Simulation summary

In experiments on BP (F-43m), the volume is 11.68 Å³/atom (diffraction). Within PBEsol, wurtzite BP (space group P63mc, #186) is found to have a volume of 11.5 Å³/atom.

In experiments on GeS (Pnma), the volume is 20.54 Å³/atom (diffraction). Within MACE-MPA-0 (machine-learned potential), rock salt GeS is found to have a volume of 20.3 Å³/atom.

Ti2FeP2Cl2 (space group Cm, #8) was studied in PBEsol (remark: doubtful), where its volume equals 17.0 Å³/atom.

Within PET-OMat-S+D3(BJ) (machine-learned potential), Ga2Cs2Te3S (space group P1, #1) is found to have a volume of 37.8 Å³/atom.

In the lab, KO3Cl (P21/m) shows a volume of 17.05 Å³/atom (diffraction). Within MACE-MPA-0 (machine-learned potential), monoclinic KO3Cl (space group P21/m) is found to have a volume of 19.1 Å³/atom.

Experimentally, MgO (Fm-3m) has a volume of 9.33 Å³/atom (diffraction). MgO (space group Fm-3m) was studied in SevenNet-0+D3(BJ) (machine-learned potential), where its volume equals 9.3 Å³/atom.

HfZrWN3 (space group Imm2) was studied in PBE, where its volume equals 11.4 Å³/atom.

Within LDA, W3NbSe8 (space group Pmm2, #25) is found to have a volume of 19.9 Å³/atom.